{"compound": "rhombohedral V2Zn3O8", "space_group": "R-3m", "system": "-1% biaxial strain parallel to (0001)", "method": "HSE06", "volume per atom [Å3/atom]": 11.0}
{"compound": "cubic Fe4TiMg", "space_group": "F-43m", "system": "uniaxial [111] strain of +1%", "method": "LDA", "volume per atom [Å3/atom]": 11.9}
{"compound": "orthorhombic AuTa4", "space_group": "Fmmm", "system": "-0.8% biaxial strain parallel to (001)", "method": "MACE-MPA-0 (machine-learned potential)", "volume per atom [Å3/atom]": 18.0}
{"compound": "orthorhombic CoMoGe", "space_group": "Pnma", "method": "SevenNet-l3i5 (machine-learned potential)", "volume per atom [Å3/atom]": 13.5}
{"compound": "trigonal Ga2In2NAs3", "space_group": "P3m1", "method": "SevenNet-l3i5 (machine-learned potential)", "volume per atom [Å3/atom]": 23.0}
{"compound": "MgHgSe2", "space_group": "Pm", "method": "PBEsol", "volume per atom [Å3/atom]": 27.5}
{"compound": "Np", "space_group": "Pnma", "method": "HSE06", "volume per atom [Å3/atom]": 18.2, "measured": "volume = 19.22 Å³/atom (diffraction)"}
{"compound": "Mg4BC", "space_group": "P-3m1", "system": "P-3m1 order with 0% unlike pairs", "method": "TM", "volume per atom [Å3/atom]": 14.7}
{"compound": "orthorhombic ZrGeO4", "space_group": "Pmmm", "method": "PBEsol", "volume per atom [Å3/atom]": 11.3, "measured": "ZrGeO4 (I41/a): volume = 10.41 Å³/atom (diffraction)"}
{"compound": "rhombohedral AuYSTe", "space_group": "R-3m", "method": "r2SCAN+D3(BJ)", "volume per atom [Å3/atom]": 26.4}
{"compound": "tetragonal In3Sb2As", "space_group": "I-4m2", "method": "PBEsol", "volume per atom [Å3/atom]": 32.4}
{"compound": "orthorhombic Al3Zn3Mn2", "space_group": "Pmmm", "method": "PBEsol", "volume per atom [Å3/atom]": 13.4}
{"compound": "trigonal CoFeSe", "space_group": "P-3m1", "method": "rev-vdW-DF2", "volume per atom [Å3/atom]": 15.2}
{"compound": "cubic TiSrO3", "space_group": "Pm-3m", "system": "+2.4% biaxial strain parallel to (111)", "method": "SevenNet-l3i5 (machine-learned potential)", "volume per atom [Å3/atom]": 12.7, "measured": "unstrained TiSrO3 (Pm-3m): volume = 11.85 Å³/atom (diffraction)"}
{"compound": "monoclinic C3F3BrN2S3", "space_group": "P2_1/m", "method": "r2SCAN+D3(BJ)+SOC", "volume per atom [Å3/atom]": 18.3}
{"compound": "rhombohedral SnBr3", "space_group": "R-3", "method": "PET-OMAD-S+D3(BJ) (machine-learned potential)", "volume per atom [Å3/atom]": 35.4}
{"compound": "tetragonal Ir3Si", "space_group": "I4/mcm", "system": "+1.5% biaxial strain parallel to (001)", "method": "r2SCAN", "volume per atom [Å3/atom]": 14.0}
{"compound": "monoclinic C10Br8", "space_group": "P2_1/c", "method": "vdW-DF3-opt2", "volume per atom [Å3/atom]": 20.8, "measured": "C10Br8 (Pbcn): volume = 20.44 Å³/atom (100 K, diffraction)"}
{"compound": "monoclinic Ge2H12B2N2", "space_group": "P2_1/c", "system": "external pressure of 3 GPa", "method": "r2SCAN+rVV10", "volume per atom [Å3/atom]": 8.1}
{"compound": "monoclinic Hg4CdZnS2Se4", "space_group": "Cm", "method": "vdW-DF2", "volume per atom [Å3/atom]": 30.7}
{"compound": "tetragonal Fe4ReV5", "space_group": "P4/mmm", "method": "SevenNet-l3i5 (machine-learned potential)", "volume per atom [Å3/atom]": 12.4}
{"compound": "tetragonal Al4Ba", "space_group": "I4/mmm", "system": "-0.75% biaxial strain parallel to (001)", "method": "PET-OMAD-S (machine-learned potential)", "volume per atom [Å3/atom]": 22.7}
{"compound": "rhombohedral AuNa5As2", "space_group": "R-3m", "method": "HSE06", "volume per atom [Å3/atom]": 23.5}
{"compound": "monoclinic Al5Ni3Pt2", "space_group": "P2/m", "system": "uniaxial [001] strain of -2.4%", "method": "PET-OMat-S (machine-learned potential)", "volume per atom [Å3/atom]": 13.1}